DFT results

Calculations on K4Pt2SeS3 [C2] with r2SCAN yield an electron effective mass of 0.66 m_e.

With r2SCAN+D3(BJ), we obtain for 1T-VTe₂ a volume per atom of 25.6 A^3/atom. Measurements on VTe2 (C2/m) find a volume of 24.47 Å³/atom (diffraction).

With HSE06, we obtain for tetragonal cadmium gallium sulfide CdGa₂S₄ [I4̄, no. 82] (with the lattice vectors of CoGa₂S₄) a calculated band-gap energy of 3.44 eV. When unstrained CdGa2S4 (I-4) is measured, the band gap is 3.44 eV (single crystal, photoelectric measurements).

Calculations on monoclinic yttrium silver selenide YAgSe₂ [P2/m, no. 10] with DD-RSH-CAM+SOC yield a calculated band-gap energy of 2.59 eV.

With PBEsol, we obtain for cubic BaSrMnTeO₆ [F4̄3m, no. 216] (remark: not the ground state) a Hill-averaged shear modulus GH of 46.39 GPa, a VRH Young's modulus of 124.4 GPa, a highest spin magnetic moment among all atomic sites of 4.049 μ_B, an isotropic Poisson ratio (VRH) of 0.341, a polycrystalline longitudinal elastic wave velocity vl of 5.513 km s⁻¹ and a polycrystalline shear wave velocity of 2.709 km s⁻¹.

With HISS, we obtain for ZrNbAl6 [C2/m] a near-Fermi-level density of states (DOS, window half-width ≈ 0.2 eV) of 0.217 states/eV per atom.

Calculations on Sn6As5P [Cm] with r2SCAN+rVV10 yield a heat of formation of -0.07 eV per atom.

Calculations on Li2BaCaP2 [P-3m1] with PBEsol yield an electron effective mass of 0.45 m_e.